DFT results

With r2SCAN+rVV10, we obtain for barium titanium tin oxide (Ba₂TiSnO₆) (space group P4/mmm) (remark: doubtful) an orientationally averaged effective hole mass (harmonic average) of 1.154 m_0.
Calculations on LaTaO₄ (lanthanum tantalate) (space group Cmmm) with HSEsol yield a calculated lowest direct band-gap energy E_dir of 4.183 eV.
Calculations on cubic zirconium oxide with LDA yield a volume of 11 Å³ per atom. Measurements on it find a volume of 10.99 Å³/atom (diffraction).
With optB88-vdW, we obtain for indium gallium aluminum antimonide (InGaAlSb₃) (space group P3m1) a GH of 23.80 GPa, a polycrystalline Young's modulus (Hill) of 59.95 GPa, an elastic tensor component C11 of 75.92 GPa, an elastic tensor component C12 of 26.28 GPa, an elastic tensor component C13 of 21.32 GPa and an elastic tensor component C33 of 84.57 GPa.
Calculations on gray selenium (+3% biaxial strain in the (0001) plane, other dimensions held) with LDA (remark: doubtful: it relaxed to a cell whose proportions differ from the given one's by over 8%) yield an orientationally averaged effective hole mass (harmonic average) of 0.222 m_0, an E_strained − E_unstrained of 7.278 meV per atom and a mean in-plane stress (negative in compression) of 1.551 GPa. When unstrained Se (trigonal, P3121) is measured, the hole mass is 1.4 m_e (density-of-states).
With PBE, we obtain for intermetallic V₃IrPd₂ (space group Pmma) a calculated lowest unoccupied minus highest occupied band energy on the Brillouin-zone sampling grid (can exceed the band gap, 0 if smaller than 0.1 eV) of 0.00 eV.
With LDA, we obtain for yttrium tin germanide (YSnGe) (space group Cmcm) a density of states within about 0.2 eV of the Fermi energy of 0.440 states/eV per atom.
Calculations on InAl₄P₂As₃ (space group R3m) (+1% uniaxial strain along [0001]) with PBEsol yield a volume of 23 Å³ per atom.